DFT results

Task: estimate the r²SCAN+U result for CdNiF6 (R-3, rhombohedral).
Answer: ρ 5.43 g cm⁻³ and formation energy with respect to competing phases 60 meV/atom

Q: What does r²SCAN+rVV10 give for Sr4N2HCl (R-3m, rhombohedral)?
A: The largest Brillouin scattering figure of merit n⁷p²/ρv is 381 10⁻⁹ m² s/kg, the orientation-averaged dn/dp is 10.36 10⁻³ per GPa, the max. stress optical coefficient (SOC) is 9.11 per TPa and the maximum M_2 (longitudinal acoustic mode) is 9.11 10⁻¹⁵ s³/kg.

Task: estimate the DFT (r2SCAN) result for Na2Al2O(BO3)2 (R3).
Answer: ρ 2.49 g cm⁻³ and cohesive energy (E_coh) 5.96 eV per atom
Experimentally, Na2Al2O(BO3)2 (trigonal, P-31c) has a density of 2.532 g/cm³ (powder, calculated from X-ray cell, X-ray Rietveld refinement).

Task: estimate the at 0 K, r²SCAN result for Li2CaZrSe4 (C2).
Answer: maximum clamped Pockels coefficient r^S 9.89 pm/V, n³r^S in the optimum orientation 180.5 pm/V and maximum clamped EO figure of merit n³r/ε_r (ε_r in the field direction) 8.53 pm/V

Q: What does DFT (r2SCAN) give for BiAlF6 (Fm-3m, cubic) (remark: without LO-TO splitting)?
A: The highest phonon wavenumber at q = 0 (without LO–TO splitting) is 641 cm^-1.

Task: estimate the DFT (r2SCAN) result for CaMnCdP2 (P3m1, trigonal).
Answer: enthalpy of formation -0.82 eV per atom

Task: estimate the DFT (r2SCAN) result for BaSrCd (I4mm, tetragonal).
Answer: average volume per atom 43.7 A^3/atom

Task: estimate the DFT (r2SCAN) result for MoO2 (I4/m, tetragonal).
Answer: net magnetization 0.00 Bohr magnetons per atom

Task: estimate the DFT (r2SCAN) result for Li2ZnSi (F-43m, cubic).
Answer: average volume per atom 13.6 A^3/atom
Experimentally, Li2ZnSi (P-3m1) has a volume of 16.06 Å³/atom (diffraction).

Q: What does r²SCAN, harmonic give for Na3Zn2SbO6 (C2/m, monoclinic)?
A: The lowest Γ-point optical phonon frequency (r2SCAN, negative if imaginary) is 118 cm^-1, the highest Γ-point phonon frequency without LO-TO splitting (r2SCAN) is 619 cm^-1, the ω_min at cell-doubling q-points (r2SCAN, negative if imaginary) is 71 cm^-1, the softest unstable phonon frequency calculated with the r2SCAN functional (negative, or 0 if there is none) is 0 cm^-1, the upper limit of the r2SCAN phonon spectrum is 641 cm^-1 and the avg. phonon freq. (DFT, r2SCAN) is 315 cm^-1.

Task: estimate the PBEsol against the same mixture result for FeTiTe (F-43m, cubic) (compare: mixture).
Answer: E(compound) − E(competing-phase mixture) in PBEsol -63 meV/atom

Q: What does DFT (r2SCAN) give for MgNb2Si2 (P4/mbm, tetragonal)?
A: The enthalpy of formation is -0.47 eV per atom.

Q: What does optB86b-vdW give for YOBr (P4/nmm, tetragonal)?
A: The average volume per atom is 19.9 A^3/atom.

Task: estimate the DFT (r2SCAN) result for WO3 (P63).
Answer: average volume per atom 12.0 A^3/atom
As measured, WO3 (P21/c) has a volume of 13.22 Å³/atom (diffraction).

Task: estimate the DFT (r2SCAN) result for Ca3BC2 (P4/mmm, tetragonal).
Answer: average volume per atom 18.3 A^3/atom

Task: estimate the PBEsol with the coupling to phonons result for LiTiSi (P4/nmm, tetragonal).
Answer: Sommerfeld coefficient 4.43 mJ/(mol K²)